DFT results

Task: estimate the HSE12s result for a two-dimensional structure of InSiTe₃ (P-31m) (1-layer-thick film).
Answer: calculated lowest direct bandgap 1.511 eV

Q: What does SCAN+rVV10 give for the (10-10) surface of CsK2At3 (P-3m1) (18.1 Å film)?
A: The IP is 4.68 eV.

Q: What does DFT (PBEsol) give for Pb substituting for Al in Ta4AlC3 (P63/mmc) (25% Pb)?
A: The near-Fermi-level density of states (DOS, window half-width ≈ 0.4 eV) is 0.318 states/eV per atom.

Q: What does DFT (r2SCAN) give for a thin (10-11)-oriented layer of lanthanum copper phosphide LaCu₂P₂ (thickness: approx. 12 Å, indexing: ordered cell)?
A: The WF is 4.07 eV.

Q: What does SevenNet-0 (machine-learned potential) give for intermetallic Ti₂W (P2₁/m)?
A: The formation energy per atom is -0.17 eV per atom.

Q: What does HISS give for a neutral Cu vacancy in strontium copper germanide SrCuGe (P4/nmm) (periodic cell with 24 atoms)?
A: The near-Fermi-level density of states (DOS, window half-width ≈ 0.4 eV) is 0.433 states/eV per atom.

Q: What does HISS give for the (010) facet of CdHg₄SeTe₄ (Imm2) (9.1 Å slab)?
A: The calculated lowest direct bandgap is 1.563 eV.

Task: estimate the DFT (r2SCAN) result for intermetallic FeNi₄Al (C2/m) (remark: doubtful: it includes the strain energy of another functional's geometry).
Answer: formation energy per atom -0.23 eV per atom

Q: What does DFT (r2SCAN) give for the (010) surface of HfIrAl2 (Cmcm) (9.6 Å film)?
A: The average nearest-neighbor distance is 2.552 Å, the separation of the film's two opposite outermost atomic planes is 7.535 Å and the min. internuclear distance is 2.492 Å.

Q: What does SCAN+rVV10 give for a neutral Si-on-Nb antisite in NbSi4C5 (I-4m2) (50-atom cell, from the pure elements) (remark: doubtful: it includes the strain energy of another functional's geometry)?
A: The formation energy is -1.81 eV.

Q: What does MACE-MPA-0 (machine-learned potential) give for the (010) facet of intermetallic Ru₃CuAl₈ (Immm) (4.2 Å slab)?
A: The surface energy γ is 1.59 J m⁻².

Task: estimate the DFT (r2SCAN) result for intermetallic Sc₂HfZr₄Ti (P4/mmm).
Answer: near-Fermi-level density of states (DOS, window half-width ≈ 0.4 eV) 1.407 states/eV per atom

Task: estimate the SevenNet-l3i5 (machine-learned potential) result for the (001) facet of Tl₂CdGeS₄ (I-42m) (16.2 Å slab).
Answer: surface energy γ 0.53 J m⁻²

Q: What does DFT (r2SCAN) give for Pd2Se3 (Pbcn)?
A: The unit-cell edge length a is 9.062 Å, the lattice constant b is 6.553 Å, the c lattice constant is 6.648 Å, the crystal density is 7.567 g cm⁻³, the average nearest-neighbor distance is 2.530 Å and the min. internuclear distance is 2.519 Å.

Task: estimate the r2SCAN+D3(BJ) result for Cd₂SnS₂Se (P3m1).
Answer: formation energy per atom -0.65 eV per atom

Q: What does DFT (PBEsol) give for the (101) surface of BaCo6As4 (I4/mmm) (3.7 Å film) (remark: doubtful)?
A: The surface energy γ is 1.37 J m⁻².

Task: estimate the HSE06@PBE result for the (11-20) surface of wurtzite AlAs (P63mc) (18.0 Å film).
Answer: calculated lowest direct bandgap 2.333 eV
Measurements on bulk AlAs (zincblende, F-43m) find a smallest direct gap of 3.14 eV (300 K, transmission).

Q: What does r2SCAN+D3(BJ)-ATM give for the (100) facet of intermetallic ScRhPtIn (I-4m2) (10.7 Å slab)?
A: The near-Fermi-level density of states (DOS, window half-width ≈ 0.2 eV) is 0.411 states/eV per atom.

Task: estimate the MACE-MPA-0 (machine-learned potential) result for a neutral Sr vacancy in intermetallic Sr₂CaAu₂ (P4/mbm) (40-atom supercell, elemental reference states).
Answer: formation energy 1.75 eV

Q: What does PET-MAD-S 1.6 (machine-learned potential) give for the (001) facet of intermetallic SrCaAg₃ (Cmcm) (9.3 Å slab)?
A: The surface energy γ is 0.74 J m⁻².

Q: What does hybrid DFT (HSE06) give for the (100) facet of Ca₂ZnNAs (P2₁/m) (6.3 Å slab)?
A: The calculated lowest direct bandgap is 1.004 eV.

Q: What does DFT (PBEsol) give for a substitutional Mn impurity at the Sn site in strontium tin oxide Sr₃Sn₂O₇ (Cmcm) (substitution level 1/8)?
A: The M_tot per cell is 3 μ_B and the maximum local spin moment is 2.515 μ_B.

Q: What does DFT-LDA give for a two-dimensional structure of tantalum sulfide TaS₅ (P2₁/m) (1-layer-thick film) (remark: doubtful)?
A: The WF is 5.08 eV.

Task: estimate the GLLB-SC result for Y2SSe2 (Immm).
Answer: effective mass of electrons 0.47 m_e

Q: What does DFT (r2SCAN) give for the scandium molybdenum nitride Sc₇MoN₈ (Fmmm) (near pair) (remark: doubtful)?
A: The pair interaction energy E_int (negative values indicate attraction) is -0.671 eV.

Task: estimate the DFT (PBEsol) result for the (11-20) surface of InSn3 (P-6m2) (6.6 Å film) (remark: doubtful: the k-mesh, or the interpolation on it, may be too coarse).
Answer: near-Fermi-level density of states (DOS, window half-width ≈ 0.2 eV) 0.378 states/eV per atom

Task: estimate the MACE-MPA-0 (machine-learned potential) result for neutral interstitial Sr in strontium magnesium iridium oxide SrMgIrO₆ (P312) (27-atom supercell, elemental reference states).
Answer: formation energy -5.12 eV

Q: What does rev-vdW-DF2 give for BeSe (P-3m1)?
A: The B_0 is 36 GPa.
Experimentally, BeSe (zinc blende (B3), F-43m) has a bulk modulus of 92.2 GPa (powder, 300 K).

Q: What does DFT (r2SCAN) give for Cs₄Mg₂Pb₂AsP₃ (Fmm2)?
A: The formation energy per atom is -0.45 eV per atom.

Q: What does RPA@r2SCAN give for Zr₂SeS (Pc)?
A: The formation energy per atom is -1.69 eV per atom.

Task: estimate the SevenNet-0 (machine-learned potential) result for intermetallic MgCu₂Zn₄ (R-3m).
Answer: softest optical mode frequency at q = 0 (negative if unstable) 48.33 cm^-1

Q: What does DFT (PBEsol) give for the (10-10) surface of Sc2Ni3Si (P63/mmc) (8.6 Å film)?
A: The surface energy γ is 2.05 J m⁻².